Simulation summary

Crystal	Space group	System	Functional	Remark	Result	expt.
La₃C₂	P3̄m1	-	r2SCAN	-	formation energy -0.2 eV/atom	-
BaCaAg₄Si₄	Cmmm	-	r2SCAN	-	atomic volume 20 A^3/atom	-
NaLa₂TaS₂O₄	P1	-	PBEsol	doubtful: the cell and its end members may not have kept one structure	NaLa₂TaO₆–NaLa₂TaS₆ mixing energy (R3 endmembers as reference) -37.20 meV per atom	-
B1 AlN	-	-1% (110) biaxial strain	HSE06	-	calculated energy gap 6.0 eV	unstrained AlN (adamantine, P63mc): band gap 6.2 eV (300 K)
Pb2Zn2S3Se	P3m1	-	r2SCAN	-	effective mass of electrons 0.43 m0	-
Ti₄Bi₂Sb₅As	Amm2	+2.4% (010) biaxial strain, out-of-plane dimension fixed	HSE06	-	D(E) averaged from about 0.4 eV below to about 0.4 eV above EF 0.293 states/eV per atom; energy relative to the unstrained structure 16.81 meV per atom; mean in-plane stress σ∥ (positive = tensile) 4.992 GPa	-
PtHgS₂	P3m1	-	vdW-DF-cx	doubtful: it relaxed to a cell whose proportions differ from the given one's by over 8%	atomic volume 20 A^3/atom	-
Mg₂Y₃Sc	P4/mmm	+1.5% strain applied along the [100] axis	HSE06	-	atomic volume 29 A^3/atom	-
BaTa₂O₆	P3̄1m	-	WC	-	reciprocal of the direction-averaged inverse hole effective mass 1.105 m0	-
CaSiTeO6	P312	-	TPSS	doubtful	reciprocal of the direction-averaged inverse hole effective mass 4.224 m0	-
Rb₃YI₆	R3̄	-	LDA	doubtful	effective mass of electrons 1.19 m0	-
Ru₂CuAl₃	Cmmm	-	rSCAN	-	D(E) averaged from about 0.2 eV below to about 0.2 eV above EF 0.304 states/eV per atom	-
SrCAs2	R-3m	-	PET-OMAD-S (machine-learned potential)	-	atomic volume 33 A^3/atom	-
BaSr₂Mg	P4mm	cell parameters taken from BaSr₂Zn	PBEsol	-	basal-plane ρe-ph at 300 K 53.63 μΩ cm; ρph(300 K) along c 99.03 μΩ cm; e-ph coupling constant 0.376; electron MFP at 300 K 4.521 nm	-
NiSbTe	P3m1	-	optB88-vdW	-	atomic volume 24 A^3/atom	-
Au3Ag2	C2/m	-	EAM (force field)	-	minimum optical phonon frequency ω_min at the Γ point (imaginary modes negative) 63.29 1/cm	-
W4MoC5	P-6m2	-	PBEsol	-	resistivity ρ at 300 K 11 μΩ cm	-
BaBiAsO₆	P312	-	MS-PBEl	doubtful	reciprocal of the direction-averaged inverse hole effective mass 6.700 m0	-
MgIr2In	Fm-3m	-	TM	-	D(E) averaged from about 0.2 eV below to about 0.2 eV above EF 0.279 states/eV per atom; Fermi-surface average of vF 9.139 10⁵ m/s	-
AlVO4	Cmcm	on the lattice of ScVO4	HSE06+BSE	-	binding energy of the first direct exciton 1.558 eV; optical gap (lowest bright exciton) 3.183 eV; BSE refractive index at 589 nm 2.066	-
PtPd₂	P3̄m1	+1% (0001) biaxial strain	r2SCAN	-	D(E) averaged from about 0.2 eV below to about 0.2 eV above EF 1.876 states/eV per atom; Fermi-surface average of vF 3.051 10⁵ m/s; energy relative to the unstrained structure 2.972 meV per atom; mean in-plane stress σ∥ (positive = tensile) 2.991 GPa	-
Zr₃Ti₆C₂N	C2/m	-	HSE06	-	calculated energy gap 0.0 eV	-
NaNbSe₃	R3̄	-	SOGGA11	doubtful	ε(0) 29	-
Ag₂Zn₂TeO₆	C2/m	-	r2SCAN	-	formation energy -1.1 eV/atom	-
Hf₄AuC₂As	P6̄m2	-	HSE06	-	formation energy -0.9 eV/atom	-
MgBiSbF₈	Cm	-	r2SCAN+D3(BJ)	-	atomic volume 14 A^3/atom	-
PbO	Fm3̄m	-	r2SCAN	-	calculated energy gap 0.0 eV	PbO (tetragonal alpha-PbO (litharge), P4/nmm): band gap 1.8 eV (single crystal, reflectivity)
MgTiIrGa	F4̄3m	+2% strain applied along the [111] axis	r2SCAN	-	atomic volume 15 A^3/atom	-
LaAlSe₂	Pmn2₁	-	PBEsol	-	vt (polycrystal) 2.652 km/s; θD from the mean sound velocity 306.1 K	-
LuNi₂Si₂	I4/mmm	-2% strain applied along the [100] axis	HSE06	-	atomic volume 14 A^3/atom	-
Sr₂Mn₂OTe₂F₂	I4/mmm	-1% strain applied along the [110] axis	EV93	-	largest atomic spin magnetic moment 4.224 μB	-
Sn₂SiGe	Imm2	-	HSE06	-	atomic volume 28 A^3/atom	-